formula	space group	case	functional	remark	result	lab value
Ru5Si3	Pbam	-	PET-OMat-S (machine-learned potential)	-	V/N 13.1 Å3/atom	-
CaSrZr2O6	Cmmm	-	MS2	-	effective mass of electrons 0.54 m_0	-
In2GaAlO6	P-6m2	-	r²SCAN	-	E_form -2.26 eV/atom	-
hcp cobalt	P63/mmc	-	r²SCAN	doubtful	electronic DOS in a window of about ±0.2 eV centered on the Fermi energy 0.816 states/eV per atom	-
MoWSe4	P-6m2	on the lattice of MoWS4	rev-vdW-DF2	-	computed direct band gap 1.304 eV	unstrained MoWSe4 (alloy, P63/mmc): smallest direct gap 1.6 eV (80 K, reflectance)
PbCdSeTe	R3m	+1.6% uniaxial strain along [0001]	r²SCAN	-	lowest zone-center optical phonon frequency (negative if imaginary) 40.25 cm^-1	-
BiVC2	P3m1	-	LDA	doubtful: it includes the strain energy of another functional's geometry	E_form 0.92 eV/atom	-
rutile tantalum dioxide	P42/mnm	-	PBEsol	-	V/N 11.7 Å3/atom	TaO2 (I41/a): volume 11.31 Å³/atom (diffraction)
Ba2SrTi3O9	Cmmm	-	PBE	-	V/N 12.9 Å3/atom	-
Ge2STe	Pm	-1.6% biaxial strain in the (100) plane	PBE	-	unit-cell edge length a 4.421 Å; b-axis lattice constant 3.940 Å; c-axis length 5.924 Å; ρ 4.941 g/cm3; mean nearest-neighbour (NN) spacing 2.558 Å; minimum first-shell distance around Te 2.830 Å	-
platinum(IV) sulfide (PtS2)	P-3m1	-	optB88-vdW	without LO-TO splitting	highest phonon wavenumber at q = 0 (without LO–TO splitting) 336 cm^-1	PtS2 (P-3m1): highest zone-centre phonon 343 cm⁻¹ (film, Raman)
MnBr2	C2/m	-	LDA+U	-	largest local magnetic moment (spin contribution) 4.561 Bohr magnetons	MnBr2 (CdI2 type, P-3m1): ordered moment 5 μB (for Mn)